Formula & Space group & System & Functional & Remark & Result & experiment \\
\hline
GaN & P63/mmc & on the lattice of AlN & DFT (PBE) & doubtful & static relative permittivity 33.2 & unstrained GaN (P63mc): static permittivity 9 (300 K) \\
CdMg2ZnS3Se & Cm & - & GLLB-SC & - & electron effective mass m* 0.23 m₀ & - \\
Na$_2$CuNbO$_4$ & P$\bar{6}$m2 & at a pressure of 6 GPa & DFT (PBE) & - & atomic volume 12.6 A^3/atom & - \\
InGaCl2Br2 & C2/m & - & GLLB-SC & - & theoretical bandgap 2.88 eV & - \\
InGa$_5$N$_6$ & Cm & (001) in-plane biaxial strain of -1% & DFT (PBEsol) & - & first-shell N bond distance (max.) 2.111 angstrom; perpendicular strain ε$_⊥$ along the (001) normal 0.817 % & - \\
3C-SiC & F-43m & -2% biaxial strain in the (001) plane & DFT (PBEsol) & - & atomic volume 10.1 A^3/atom & unstrained SiC (F-43m): volume 10.35 Å³/atom (diffraction) \\
HfSn$_3$O$_8$ & C222 & - & r2SCAN meta-GGA & - & atomic volume 13.7 A^3/atom & - \\
Ga$_2$CS & P3m1 & - & PET-OMAD-S (machine-learned potential) & - & incompressibility 90 GPa & - \\
MoReS$_6$ & P4/m & at a pressure of 8 GPa & r2SCAN+SOC & - & theoretical bandgap 0.00 eV & - \\
Ga$_4$SbP$_3$As$_2$ & Cm & (001) in-plane biaxial strain of -1% & DFT (PBEsol) & - & atomic volume 22.4 A^3/atom & - \\
ordered InTe$_{0.25}$Se$_{0.25}$S$_{0.5}$ & P3m1, No. 156 & - & r2SCAN+D4 & - & reciprocal of the direction-averaged inverse hole effective mass 0.327 m₀ & - \\
VWMoSi6 & Fmm2 & - & WC & - & theoretical bandgap 0.00 eV & - \\
NaLi$_3$Mn$_2$F$_{12}$ & P$\bar{3}$ & - & PBE+U & - & formation energy -2.88 eV per atom & - \\
LiCd$_5$O$_3$F$_5$ & R3m & - & HSE06@PBE & - & theoretical bandgap 2.27 eV & - \\
CoNiO4 & - & sheet & DFT (PBEsol) & - & density of electronic states g(E) within roughly 0.2 eV on either side of the Fermi level 0.430 states/eV per atom; degree of spin polarisation around E$_F$ -93.03 %; max. atomic spin moment m$_s$ 0.720 μB & - \\
B2 TiZn & Pm$\bar{3}$m & (001) in-plane biaxial strain of -0.8% & DFT (PBEsol) & - & frequency of the lowest Γ-point optical mode (negative values denote imaginary frequencies) 236.5 cm-1 & - \\
Sc$_2$BiFeO$_6$ & R3 & (11$\bar{2}$0) in-plane biaxial strain of +1.5% & DFT (PBEsol) & - & lattice parameter c 14.43 angstrom; theoretical density 6.091 g/cm^3; ⟨d$_{NN}$⟩ 2.044 angstrom; shortest Bi nearest-neighbour distance 2.352 angstrom; first-shell Bi bond distance (max.) 2.386 angstrom; perpendicular strain ε$_⊥$ along the (11$\bar{2}$0) normal -1.348 % & - \\
rock-salt AgCl & Fm-3m & - & PBE+rVV10L & - & atomic volume 21.3 A^3/atom & volume 21.33 Å³/atom (diffraction) \\
orthorhombic ZnSiN$_2$ & - & at a pressure of 5 GPa & DFT-LDA & - & theoretical min. direct gap 4.309 eV & - \\
GaAl$_2$P$_2$As & Imm2 & - & PBE0@PBE & - & theoretical bandgap 2.75 eV & - \\
Sc$_2$H$_3$P$_3$O$_9$ & P6$_3$/m & (0001) in-plane biaxial strain of +0.75% & DFT (PBE) & - & unit-cell edge length a 8.608 angstrom; lattice parameter c 7.789 angstrom; theoretical density 2.192 g/cm^3; ⟨d$_{NN}$⟩ 1.551 angstrom; shortest Sc nearest-neighbour distance 2.026 angstrom; first-shell Sc bond distance (max.) 2.222 angstrom & unstrained Sc2H3P3O9 (P63/m): a = 8.306, c = 7.697 Å (293 K, diffraction) \\
LiOH & P4/nmm & under uniaxial strain of -0.75% in the [100] direction & MACE-MPA-0+D3(BJ) (machine-learned potential) & - & atomic volume 8.9 A^3/atom & unstrained LiOH (P4/nmm): volume 9.08 Å³/atom (diffraction) \\
ordered Ba$_{0.5}$Sr$_{0.5}$Cl$_2$ & P4/mmm & - & DFT (PBEsol) & - & incompressibility 36 GPa & - \\
SnPbS$_2$ & P4/mmm & shear strain of +1.5% between the [110] and [001] directions & MACE-MPA-0 (machine-learned potential) & - & strain-induced change in total energy 0.252 meV per atom; stress in shear 0.205 GPa & - \\